Simulation summary

Ba4Dy2Cu6NiO15 [Amm2] / r²SCAN / average volume per atom: 13 Å^3/atom
orthorhombic CeRhGa3 [#63] / r²SCAN / average volume per atom: 19 Å^3/atom
AgBi3S5 [C2/m] / r2SCAN+rVV10 / average volume per atom: 24 Å^3/atom [observed: volume 24.46 Å³/atom (diffraction)]
stephanite (Ag5SbS4) / r2SCANh / average volume per atom: 21 Å^3/atom [observed: volume 20.80 Å³/atom (diffraction)]
monoclinic Ce3Co2Si4 [#12] / r²SCAN / average volume per atom: 19 Å^3/atom
trigonal Sc3Cu2Ga [#164] / r2SCAN+rVV10 / average volume per atom: 17 Å^3/atom
orthorhombic Ca2Pd2Si [#43] / r²SCAN / average volume per atom: 21 Å^3/atom
monoclinic Y12In11AsS36 [#6] / HSE06+D3 / average volume per atom: 26 Å^3/atom
orthorhombic MgAu2In2 [#59] / r²SCAN / average volume per atom: 21 Å^3/atom
Sc2InSe [P4/nmm] / r²SCAN / average volume per atom: 22 Å^3/atom
orthorhombic CeMg3Pt2 [#26] / r²SCAN / average volume per atom: 21 Å^3/atom
Ta7Mo [Im-3m] / r²SCAN / average volume per atom: 18 Å^3/atom
tetragonal ordered TiIn0.2Al0.8 [#123] / r²SCAN / average volume per atom: 17 Å^3/atom
Ag2CdS2 [P21/c] / r2SCAN+rVV10 / average volume per atom: 20 Å^3/atom
triclinic Sr14Nb6O29 [#1], NM calculation / HSE / average volume per atom: 15 Å^3/atom
Sb2AsSe2 [C2/m] / r²SCAN / average volume per atom: 28 Å^3/atom